Calculated properties

NaAg<sub>4</sub>Br<sub>5</sub> [C2/m] was studied in PBE, where its lattice constant a equals 13.73 Å, its length of lattice vector b equals 4.177 Å, its c-axis lattice parameter equals 10.14 Å, its mass density equals 5.595 g cm⁻³, its ⟨d<sub>NN</sub>⟩ equals 2.912 Å and its ∠(a, c) of the conventional cell equals 119.4 deg.
Within PBEsol, P substituting for Ge in GeSi7 [R3m] (1 in 4) is found to have a lattice constant a of 3.855 Å, a c-axis lattice parameter of 37.53 Å, an average bond length at the dopant site (4 nearest neighbors) of 2.344 Å and a ΔV<sub>atom</sub>/V<sub>atom</sub> of -1.139 %.
ordered In<sub>0.4</sub>Ga<sub>0.6</sub>P [Cm] was studied in PBE, where its lattice constant a equals 13.30 Å, its length of lattice vector b equals 4.012 Å, its c-axis lattice parameter equals 9.855 Å, its mass density equals 4.299 g cm⁻³, its ⟨d<sub>NN</sub>⟩ equals 2.422 Å and its ∠(a, c) of the conventional cell equals 119.3 deg.
O at the N position (O<sub>N</sub>) (site 2 of 2) in δ-MoN [P6<sub>3</sub>mc] (substituted fraction x = 1/16) was studied in PBEsol, where its lattice constant a equals 5.680 Å, its c-axis lattice parameter equals 5.646 Å, its average bond length at the dopant site (6 nearest neighbors) equals 2.222 Å and its ΔV<sub>atom</sub>/V<sub>atom</sub> equals 0.165 %.
Sn at the Hf position (Sn<sub>Hf</sub>) (next to 6 Se) in HfSeS [P-3m1] (substituted fraction x = 1/12) was studied in PBE+D3(BJ), where its lattice constant a equals 3.665 Å, its c-axis lattice parameter equals 23.76 Å, its average bond length at the dopant site (6 nearest neighbors) equals 2.714 Å and its ΔV<sub>atom</sub>/V<sub>atom</sub> equals 0.932 %.
Sn at the Hf position (Sn<sub>Hf</sub>) in HfO<sub>2</sub> [P4<sub>2</sub>/nmc] (+0.75% biaxial strain in the (001) plane, 1/8 doping) was studied in PBE, where its lattice constant a equals 3.616 Å, its c-axis lattice parameter equals 5.225 Å, its average bond length at the dopant site (4 nearest neighbors) equals 2.031 Å and its ΔV<sub>atom</sub>/V<sub>atom</sub> equals 0.208 %.
Within PBEsol, WAlN<sub>2</sub> [P3m1] is found to have a lattice constant a of 2.971 Å, a c-axis lattice parameter of 5.772 Å, a mass density of 8.988 g cm⁻³, a ⟨d<sub>NN</sub>⟩ of 1.894 Å and a shortest interatomic distance d<sub>min</sub> of 1.841 Å.
Within r2SCAN, Al at the Ge position (Al<sub>Ge</sub>) in NbTi<sub>3</sub>Si<sub>2</sub>Ge<sub>2</sub> [Pmmm] (Al doping level: 12.5%) is found to have a lattice constant a of 3.636 Å, a length of lattice vector b of 4.556 Å, a c-axis lattice parameter of 7.525 Å, an average bond length at the dopant site (12 nearest neighbors) of 2.766 Å and a ΔV<sub>atom</sub>/V<sub>atom</sub> of 0.082 %.
Within PBEsol, MgAg<sub>2</sub>SiTe<sub>4</sub> [C2] is found to have a lattice constant a of 8.870 Å, a length of lattice vector b of 12.30 Å, a c-axis lattice parameter of 6.273 Å, a mass density of 5.342 g cm⁻³, a ⟨d<sub>NN</sub>⟩ of 2.620 Å and an average nearest-neighbor distance around Si (CN = 4) of 2.538 Å.
Within PBE, Cl at the O position (Cl<sub>O</sub>) (next to 1 Ge and 2 Si) in ordered Ge<sub>0.5</sub>Si<sub>0.5</sub>O<sub>2</sub> [Cmmm] (substituted fraction x = 1/16) is found to have a lattice constant a of 6.102 Å, a length of lattice vector b of 7.238 Å, a c-axis lattice parameter of 2.811 Å, an average bond length at the dopant site (3 nearest neighbors) of 2.372 Å and a ΔV<sub>atom</sub>/V<sub>atom</sub> of 15.88 %.
In experiments on MgLa2TiO6 (P21/c), a = 5.564 Å (powder XRD, on the paper's own axes). Within PBEsol, double perovskite MgLa<sub>2</sub>TiO<sub>6</sub> is found to have a lattice constant a of 5.532 Å, a length of lattice vector b of 5.582 Å, a c-axis lattice parameter of 9.580 Å, a mass density of 6.125 g cm⁻³, a ⟨d<sub>NN</sub>⟩ of 2.055 Å and a ∠(a, c) of the conventional cell of 125.2 deg.
ordered Hf<sub>0.75</sub>Zr<sub>0.25</sub>O<sub>2</sub> [Pmm2] was studied in LDA, where its lattice constant a equals 3.542 Å, its length of lattice vector b equals 7.083 Å and its c-axis lattice parameter equals 5.089 Å.